Calculated properties

In6N3PAs2 (P31m, #157) by DFT (PBEsol) => volume per atom 21 Å³ per atom
4H-GeC by hybrid DFT (HSE06) => volume per atom 12 Å³ per atom
LaIrSb (P-62m, #189) by DFT (r2SCAN) => volume per atom 23 Å³ per atom
Ce2N2Se (P-3m1) by DFT (PBEsol) => volume per atom 18 Å³ per atom
Co3SiGe2 (P-3m1, #164) by DFT (PBEsol) => volume per atom 11 Å³ per atom
Mg2SiO4 (Fddd) by MACE-MPA-0 (machine-learned potential) => volume per atom 11 Å³ per atom [measured: Mg2SiO4 (Pnma): volume 10.37 Å³/atom (diffraction)]
TaNiGe (Pnma, #62) by DFT (r2SCAN) => volume per atom 14 Å³ per atom
Ti4Nb4Zn (I4/mmm, #139) by r2SCAN+rVV10 => volume per atom 17 Å³ per atom